DFT results

GeTiO3, 2D slab by DFT (LDA) -> electron affinity χ 4.1 eV
4H-Ge (space group P63/mmc), neutral H interstitial, 32-atom cell, from the pure elements by SevenNet-l3i5 (machine-learned potential) -> defect formation energy 0.8 eV
orthorhombic GeS, 2D slab, 2 layers by hybrid DFT (HSE06) -> IP 5.5 eV [lab value: GeS (orthorhombic (GeS-type, Pnma)): ionisation energy = 5.7 eV (photoemission)]
ordered MgGa0.5Al1.5O4 (space group R-3m, no. 166), neutral vacant O site (next to 3 Al and 1 Mg), 28-atom cell, from the pure elements by MACE-MPA-0 (machine-learned potential) -> defect formation energy 7.8 eV
LaYTaNbO8 (space group C2, no. 5) by AM05 (remark: doubtful: it includes the strain energy of another functional's geometry) -> mixing enthalpy with respect to C2 LaYNb2O8 and C2 LaYTa2O8 0.466 meV/atom
antifluorite Rb2S (space group Fm-3m, no. 225), (111)-oriented surface, 13.6 Å film by DFT (r2SCAN) -> calculated band gap Eg 2.2 eV
ordered In0.5Ga0.5S0.5Se0.5 (space group R3m, no. 160), 2D slab, 2 layers by PBEsol+D3(BJ) -> cleavage energy Ecl 0.5 J/m²
Be2BiI (space group P3m1, no. 156), (11-20)-oriented surface, 6.2 Å film by DFT (PBEsol) (remark: doubtful: the cells may differ in a second way, such as a distortion that only some of them made, so their differences needn't come from the stated change) -> ⟨dNN⟩ 2.290 angstrom, slab thickness d between the centres of the outermost atoms 4.052 angstrom, min. internuclear distance 2.096 angstrom
cubic GaN, O atom occupying a N lattice site, 1 in 16 by SevenNet-l3i5+D3(BJ) (machine-learned potential) -> substitution energy E_sub -1.5 eV
ordered Sc0.6Al0.2In0.2N (space group Imm2, no. 44) by DFT (LDA) (remark: doubtful) -> effective mass of electrons 0.39 m₀
Ga2AlPAs2 (space group Imm2, no. 44), neutral P antisite on the As site, 30-atom cell, from the pure elements by PBEsol+D3 (remark: doubtful: it includes the strain energy of another functional's geometry) -> defect formation energy -0.2 eV
ordered ScIn0.5Ga0.5O3 (space group R3, no. 146) by DFT (PBEsol) -> V/N 11 Å³ per atom
Ni3Sn2 (space group Pnma, no. 62), (100)-oriented surface, 7.1 Å film by DFT (r2SCAN) -> density of states N(E) averaged over approximately EF ± 0.2 eV 0.724 states/eV per atom
Pd2Ni3 (space group C2/m, no. 12), (100)-oriented surface, 11.2 Å film by DFT (r2SCAN) -> total magnetic moment per atom 0.6 μB/atom
ordered MnSi0.5Ge0.5 (space group P21, no. 4), (001)-oriented surface, 4.6 Å film by DFT (PBE) -> workfunction 4.4 eV
ordered W0.5Mo0.5SeTe (space group P3m1, no. 156), Nb atom occupying a W lattice site, 1 in 4 by rev-vdW-DF2 -> substitution energy E_sub -1.1 eV
CdGeO3 (space group R-3c, no. 167), (11-20)-oriented surface, 7.9 Å film by rev-vdW-DF2 -> electron affinity χ 5.7 eV
Ta3Al5 (space group P4/mmm, no. 123), In atom occupying an Al lattice site (next to 8 Al and 4 Ta), 1 in 20 by DFT (PBEsol) -> density of states N(E) averaged over approximately EF ± 0.4 eV 0.421 states/eV per atom
PdSeS (space group P21/c), neutral Pd vacancy (site 2 of 2), 24-atom cell, from the pure elements by DFT (LDA) (remark: doubtful: it includes the strain energy of another functional's geometry) -> defect formation energy 1.7 eV
Fe8CN (space group Fm-3m, no. 225), neutral vacant N site, 40-atom cell, from the pure elements by PET-OMat-S (machine-learned potential) -> defect formation energy 1.1 eV
PbCdTe2 (space group R-3m, no. 166), (11-20)-oriented surface, 6.6 Å film by DFT (PBEsol) -> electron affinity χ 4.6 eV
ordered W0.25Mo0.75N (space group P-3m1, no. 164), C atom occupying a N lattice site (next to 6 Mo), 1 in 16 by SevenNet-l3i5 (machine-learned potential) -> substitution energy E_sub 0.3 eV
IrO2 (space group P42/mnm), F substituting for O, 1 in 16 by DFT (PBE) -> density of states N(E) averaged over approximately EF ± 0.4 eV 0.458 states/eV per atom
MoRuGe2 (space group P21, no. 4) by DFT (PBE) (remark: doubtful: it includes the strain energy of another functional's geometry) -> formation energy -0.1 eV per atom